In the lab, Ge (Fd-3m) shows a microindentation hardness of 7.644 GPa, a longitudinal speed of sound of 5400 m/s, a transverse speed of sound of 3.1 km/s (293 K) and a Debye temperature of 374 K (compiled low-temperature limit).
Task: estimate the GGA-PBE result for alpha-Ge.
Answer: empirical Vickers hardness estimate 6.603 GPa, longitudinal sound velocity vl (polycrystalline) 4.849 km s⁻¹, transverse sound velocity vt of the polycrystalline aggregate 2.950 km s⁻¹ and ΘD (elastic) 336.4 K